Simulation summary

HfMoNiSi2 in I-4m2 by GAM → volume 14.4 A^3/atom
6H-ZnS in P63mc, at 3 GPa by r2SCAN+D4 → volume 18.7 A^3/atom [measured: ZnS (10-layer polytype, P63mc) at ambient pressure: volume 19.76 Å³/atom (diffraction)]
ordered In0.25Ga0.25Al0.5P in P-42m by DFT-PBEsol → volume 21.5 A^3/atom
NbCoNiAl in F-43m, at 6 GPa by DFT-HSE06 (remark: doubtful) → volume 13.0 A^3/atom
Cu3BiS4 in I-42m by DFT-r2SCAN → volume 20.2 A^3/atom
NiSiP in F-43m by DFT (LDA) → volume 13.3 A^3/atom
TiPt5P in P4/mmm by DFT-PBEsol → volume 15.0 A^3/atom
Ta2Nb5 in R-3m by DFT-HSE06 → volume 17.9 A^3/atom